Simulation summary

Within MACE-MPA-0 (machine-learned potential), MgCdZnO₃ in P3m1, #156 is found to have a G_H of 32.48 GPa, a VRH-averaged elastic modulus E of 87.83 GPa, a c11 of 150.8 GPa, a c12 of 69.61 GPa, a c13 of 66.42 GPa and a c33 of 188.3 GPa. Within EAM (force field), Fe₄CoPt₅ in P4/mmm, #123 is found to have a G_H of 59.35 GPa, a VRH-averaged elastic modulus E of 163.2 GPa, a c11 of 324.1 GPa, a c12 of 146.9 GPa, a c13 of 197.1 GPa and a c33 of 235.0 GPa. Within DFT-PBEsol, NbZn₂ in Fd3̄m, #227 is found to have a G_H of 96.12 GPa, a VRH-averaged elastic modulus E of 240.3 GPa, a c11 of 296.1 GPa, a c12 of 92.40 GPa, a c44 of 92.48 GPa and a Hill-averaged Poisson ratio of 0.250. Within DFT-r2SCAN, TaAs (tantalum arsenide) in I4₁md, #109 is found to have a G_H of 102.2 GPa, a VRH-averaged elastic modulus E of 259.6 GPa, a c11 of 312.7 GPa, a c12 of 158.2 GPa, a c13 of 126.0 GPa and a c33 of 261.4 GPa. Within PET-OMat-S (machine-learned potential), Zr₃TaC₄ in R3̄m, #166 is found to have a G_H of 172.9 GPa, a VRH-averaged elastic modulus E of 417.7 GPa, a c11 of 462.1 GPa, a c12 of 119.3 GPa, a c13 of 134.4 GPa and a c33 of 445.3 GPa. Cu₃PSb in Pmm2, #25 was studied in DFT-PBE, where its G_H equals 24.62 GPa and its VRH-averaged elastic modulus E equals 66.82 GPa. Y₂AsPS₈ in I4̄m2, #119 was studied in SevenNet-l3i5 (machine-learned potential), where its G_H equals 12.67 GPa, its VRH-averaged elastic modulus E equals 33.92 GPa, its c11 equals 43.19 GPa, its c12 equals 16.83 GPa, its c13 equals 31.47 GPa and its c33 equals 113.4 GPa. diamond (carbon) was studied in DFT-PBE, where its G_H equals 518.7 GPa, its VRH-averaged elastic modulus E equals 1114 GPa, its c11 equals 1053 GPa, its c12 equals 127.1 GPa and its c44 equals 559.6 GPa. In the lab, C (Fd-3m) shows a shear modulus of 535.7 GPa (295 K, Voigt-Reuss-Hill average of measured elastic constants), a Young's modulus of 1140 GPa (diamond), a C11 of 1076 GPa (diamond, single crystal, 293 K, ultrasonic), a C12 of 125.2 GPa (diamond) and a C44 of 578 GPa (diamond, single crystal, 298 K). t-zirconia was studied in DFT-PBE, where its G_H equals 50.73 GPa, its VRH-averaged elastic modulus E equals 138.1 GPa, its c11 equals 337.6 GPa, its c12 equals 210.2 GPa and its c13 equals 52.88 GPa. Experiment gives it a Young's modulus of 205 GPa (298 K, partially stabilised with 3 mol% Y2O3). Experiment gives ZrO2 (baddeleyite, P21/c) a shear modulus of 97 GPa. cubic perovskite SnHfO₃ was studied in MACE-MPA-0 (machine-learned potential), where its G_H equals 71.31 GPa, its VRH-averaged elastic modulus E equals 187.0 GPa, its c11 equals 312.6 GPa, its c12 equals 91.57 GPa, its c44 equals 52.79 GPa and its Hill-averaged Poisson ratio equals 0.311. Within GFN1-xTB (tight binding), face-centered cubic iridium is found to have a G_H of 108.8 GPa, a VRH-averaged elastic modulus E of 278.6 GPa, a c11 of 349.6 GPa, a c12 of 141.8 GPa, a c44 of 112.3 GPa and a Hill-averaged Poisson ratio of 0.280. As measured, it has a shear modulus of 214 GPa, a Young's modulus of 528 GPa (fcc, 293 K), a C11 of 580 GPa (fcc, 298 K), a C12 of 242 GPa (single crystal, 300 K), a C44 of 270 GPa (0 K) and a Poisson's ratio of 0.26 (fcc, 293 K). Within AM05, rock-salt tin monosulfide is found to have a G_H of 33.63 GPa, a VRH-averaged elastic modulus E of 85.06 GPa, a c11 of 151.5 GPa, a c12 of 14.62 GPa, a c44 of 19.98 GPa and a Hill-averaged Poisson ratio of 0.265. As measured, SnS (Pnma) has a shear modulus of 14.5 GPa (ultrasonic pulse echo), a Young's modulus of 39.6 GPa (ultrasonic pulse echo) and a Poisson's ratio of 0.37 (ultrasonic pulse echo). cesium tin(IV) iodide double perovskite was studied in DFT-PBEsol, where its G_H equals 5.36 GPa, its VRH-averaged elastic modulus E equals 13.91 GPa, its c11 equals 15.50 GPa, its c12 equals 9.31 GPa, its c44 equals 7.75 GPa and its Hill-averaged Poisson ratio equals 0.296. Within PET-OMat-S (machine-learned potential), PbCdSeTe in R3m, #160 is found to have a G_H of 15.27 GPa, a VRH-averaged elastic modulus E of 41.19 GPa, a c11 of 67.41 GPa, a c12 of 36.28 GPa, a c13 of 34.95 GPa and a c33 of 61.79 GPa. Ga₃PAsSb in P3m1, #156 was studied in PET-OMat-S (machine-learned potential), where its G_H equals 35.66 GPa, its VRH-averaged elastic modulus E equals 88.48 GPa, its c11 equals 108.1 GPa, its c12 equals 33.26 GPa, its c13 equals 26.88 GPa and its c33 equals 121.7 GPa. CoAuNi₂Si₄ in Pm, #6 was studied in GFN1-xTB (tight binding) (remark: doubtful: it relaxed to a cell whose proportions differ from the given one's by over 8%), where its G_H equals 26.96 GPa, its VRH-averaged elastic modulus E equals 74.66 GPa, its Hill-averaged Poisson ratio equals 0.385, its longitudinal wave velocity of the polycrystalline aggregate equals 4.506 km s⁻¹, its shear sound speed (polycrystalline) equals 1.951 km s⁻¹ and its θ_D from the mean sound velocity equals 270.8 K.